Computed values

r2SCAN meta-GGA run on Fe7N2Sn (P4/mmm) finished: computed band gap E_g = 0.00 eV
r2SCAN+rVV10 run on half-Heusler LiMgP (F-43m), (110) surface finished: E_vac − E_VBM = 4.84 eV
r2SCAN meta-GGA run on Li2CaI4 (C2/m) finished: elastic shear modulus = 6 GPa, Young's modulus (Y) = 16 GPa
r2SCAN meta-GGA run on Fe2MnSi (Fm-3m), (110) surface finished: WF = 4.71 eV
HSE06 hybrid DFT run on BaMoTeO5F2 (P21/c) finished: computed band gap E_g = 3.90 eV
r2SCAN meta-GGA run on NaAg3O2 (Ibam), (110) surface finished: specific surface energy = 0.62 J/m²
r2SCAN meta-GGA run on Al4CuMn3 (Pmmm) finished: elastic shear modulus = 74 GPa, Young's modulus (Y) = 179 GPa
HSE06 hybrid DFT run on B-O5Ta2 finished: computed band gap E_g = 4.73 eV [measured: O5Ta2 (Amm2): band gap 4.0 eV (powder, diffuse reflectance)]
HSE06 hybrid DFT run on Cd4ZnO5 (Cmc21) finished: magnetic moment per atom = 0.00 μ_B/atom
HSE06 hybrid DFT run on Lu2MnTiO6 (P21/c) finished: computed band gap E_g = 3.30 eV
r2SCAN+rVV10 run on Bi8S3 (R-3m) finished: mean atomic volume = 30.9 Å3/atom
AFQMC on cohesion (with the RPA's size correction) run on HgRb2Se4Sn (I-42m) finished: E_coh (AFQMC) = 2.86 eV per atom, correlation share of E_coh = 45 %
derived from the RPA on the spins' coupling (on r2SCAN+U's orbitals) run on MgMo2O4 (Fd-3m) finished: ΔE_RPA = E(FM) − E(lowest antiparallel order) = 328 meV per magnetic atom
derived from G0W0 from HSE06 run on SrIn2P2 (P63/mmc) finished: one-shot GW bandgap correction ΔE_g on top of HSE06 = 0.19 eV
r2SCAN+U run on Cr3NaO8 (C2/m) finished: density = 3.24 g/cm3, formation energy with respect to competing phases = -22 meV/atom
PBEsol+DMFT at 600 K, paramagnetic run on Sr3Mn2O7 (I4/mmm), double counting: following, bands: pbesol, kelvin: 600 finished: energy gap from paramagnetic DMFT = 1.1 eV, maximum single-axis long-lived local moment of the paramagnetic phase from DMFT = 2.93 Bohr magnetons, largest instantaneous local magnetic moment along one axis from DMFT = 3.14 Bohr magnetons
r2SCAN meta-GGA run on double perovskite Ba2MgO6Te finished: density = 6.44 g/cm3, formation energy with respect to competing phases = -77 meV/atom, E_coh per atom = 5.03 eV per atom
r2SCAN meta-GGA run on AlB2-type ScB2 (P6/mmm), (10-11) surface finished: WF = 3.74 eV [measured: ScB2 (P6/mmm): work function 2.9 eV (Richardson constant 4.6, thermionic emission)]
r2SCAN meta-GGA run on L12 Ir3Zr, (221) surface finished: WF = 4.47 eV
r2SCAN meta-GGA run on AsBePSi (Cc), (22-3) surface finished: specific surface energy = 1.14 J/m²
r2SCAN meta-GGA run on AsNbNi (Pnma) finished: ω_p,min over all directions = 1.96 eV, intraband plasma frequency maximised over crystal directions = 2.16 eV, a-axis plasma frequency = 2.16 eV, ω_p (E ∥ b) = 1.96 eV, unscreened plasma frequency along c = 2.16 eV, Fermi velocity (RMS average) = 4.20 10⁵ m/s
r2SCAN meta-GGA run on cubic NaO3W finished: mean atomic volume = 11.7 Å3/atom [measured: volume 11.50 Å³/atom (diffraction)]
r2SCAN meta-GGA run on AgMg2InTe4 (I-42m) finished: mean atomic volume = 33.9 Å3/atom
r2SCAN meta-GGA run on LiAu2Cd (I-4m2) finished: mean atomic volume = 17.1 Å3/atom
G0W0 with spin-orbit coupling run on PtSbSi (Pbca) finished: computed band gap E_g = 0.36 eV
r2SCAN meta-GGA run on AlPu3 (Pm-3m) finished: density = 12.58 g/cm3, formation energy with respect to competing phases = -125 meV/atom, E_coh per atom = 3.65 eV per atom, DOS(E_F) = 0.66 per eV per atom [measured: AlPu3 (phase not stated): density 13.459 g/cm³ (X-ray density)]
r2SCAN meta-GGA run on HfO6Pb2Zr (Cm) (remark: with spin-orbit coupling) finished: formation energy with respect to competing phases = 48 meV/atom
r2SCAN meta-GGA run on CuIn3Sr2 (Cm), (001) surface finished: specific surface energy = 0.53 J/m²
r2SCAN meta-GGA run on Ba3IrO5 (Immm) (remark: the magnetic order is undecided) finished: max. atomic moment = 0.25 Bohr magnetons, saturation magnetic polarisation J_s = 0.04 T, magnitude of the spin polarisation P at the Fermi energy = 16 %, energy by which FM order is favored over the best competing order = 0.0 meV per magnetic atom
r2SCAN meta-GGA run on Ti2In2N (R-3m) finished: density = 6.84 g/cm3, formation energy with respect to competing phases = 35 meV/atom, E_coh per atom = 4.72 eV per atom, DOS(E_F) = 0.56 per eV per atom
r2SCAN+rVV10 run on orthorhombic As2Si (Pbam) finished: formation enthalpy = -0.10 eV per atom [measured: formation enthalpy -11.1 kJ/mol, or -0.03835 eV/atom (298 K, direct synthesis drop calorimetry)]
an optimally tuned hybrid (PBE-based, from HSE06's permittivity, with a spin-orbit correction) run on Ag3O4P (P-3m1), permittivity: HSE06 finished: computed difference between the minimum direct gap and the fundamental gap with the optimally tuned hybrid functional = 0.76 eV